Calculated properties

[r2SCAN+rVV10] trigonal ordered W0.5Mo0.5Se1.5Te0.5 (space group P-3m1): length of lattice vector a = 3.366 Å, c = 26.83 Å, volumetric mass density = 8.131 g cm⁻³, mean nearest-neighbor separation = 2.569 Å
[r²SCAN] 21R-SiC (space group R3m), at 4 GPa: length of lattice vector a = 3.061 Å, c = 52.55 Å, volumetric mass density = 3.280 g cm⁻³, mean nearest-neighbor separation = 1.874 Å, shortest C–neighbor distance in the first coordination shell = 1.873 Å, longest C bond length in the first coordination shell = 1.882 Å; vs observed: SiC (21R, R3m) at ambient pressure: a = 3.079, c = 52.88 Å; SiC (phase not stated) at ambient pressure: density 3.2 g/cm³ (fibre)
[HSE06+D3] alpha-CO: threshold energy for strong absorption (10 per micrometer) = 8.000 eV, R(589 nm) = 2.133 %, index of refraction n for 589 nm light = 1.342, extinction coefficient κ (λ = 589 nm) = 0.000, index of refraction n for 193 nm light = 1.457, extinction coefficient κ (λ = 193 nm) = 0.000; vs observed: CO (P213): refractive index 1.3 (film, at 632.8 nm, 20 K, laser interferometry)
[HSE] orthorhombic CsAlSe2 (space group Immm), at 8 GPa: atomic volume = 26.1 A^3/atom
[r²SCAN] orthorhombic Ag3AlF8 (space group C222), +2% uniaxial strain along [100]: length of lattice vector a = 5.675 Å, b = 10.51 Å, c = 6.241 Å, volumetric mass density = 4.484 g cm⁻³, mean nearest-neighbor separation = 1.949 Å, shortest F–neighbor distance in the first coordination shell = 1.790 Å
[r2SCAN+rVV10] Ni5CuIn9 (space group P31m): atomic volume = 17.5 A^3/atom
[GGA-PBEsol] SnGeSi3 (space group Imm2) (remark: doubtful: the gap is so narrow that the bands may be inverted): CBM effective mass = 0.27 m0
[r²SCAN] cubic CrRu3 (space group Pm-3m), on the lattice of CrCo3: net spin moment = 0.00 μB per atom
[SCAN+rVV10] cubic SrMgYTaO6 (space group F-43m): CBM effective mass = 0.88 m0
[PBEsol+SOC] tetragonal HfCr4Al3 (space group P4/mmm): DOS near EF (about ±0.2 eV) = 0.634 states/eV per atom, largest single-site spin moment (m_max) = 2.558 Bohr magnetons, maximum absolute local orbital moment = 0.056 Bohr magnetons
[MGGAC] monoclinic WAlO4 (space group C2/m): calculated band gap = 1.57 eV
[r²SCAN] tetragonal ordered Ta0.5Nb0.5W3 (space group P4/mmm): DOS near EF (about ±0.4 eV) = 0.386 states/eV per atom
[HSE] trigonal NaLi2AcBi2 (space group P-3m1) (remark: doubtful: it includes the strain energy of another functional's geometry): E_f = -0.85 eV/atom
[HSE12] hexagonal LaCuPb (space group P63mc), on the lattice of DyCuPb: DOS near EF (about ±0.2 eV) = 0.110 states/eV per atom
[r²SCAN] orthorhombic Al8P5Bi3 (space group Amm2): hole conductivity effective mass (directional harmonic mean) = 0.283 m0, G_Hill = 38.98 GPa, aggregate Young's modulus Y (VRH) = 98.43 GPa, Voigt-Reuss-Hill Poisson ratio ν_VRH = 0.263, polycrystalline longitudinal sound velocity = 5.331 km/s
[WC] C40 CrSi2 (space group P6222), -1.5% biaxial strain in the (0001) plane: calculated lowest direct bandgap = 0.596 eV; vs observed: unstrained CrSi2 (P6222): smallest direct gap 0.67 eV (optical absorption)